DFT results

tetragonal Sr3ZrHf2O9 in P4/mmm, #123 by PET-MAD-S 1.6 (machine-learned potential) -> average volume per atom 14.0 Å^3/atom
monoclinic Sc2InAl2N5 in C2/m, #12, +0.5% biaxial strain in the (010) plane by PBEsol -> average volume per atom 10.5 Å^3/atom
orthorhombic SrSc2HfO6 in Imm2, #44, at 16 GPa by CHGNet 0.3.0 (machine-learned potential) -> average volume per atom 11.8 Å^3/atom
ruthenium metal, -1% biaxial strain in the (0001) plane by PBEsol -> average volume per atom 13.1 Å^3/atom [observed: unstrained Ru (P63/mmc): volume = 13.57 Å³/atom (diffraction)]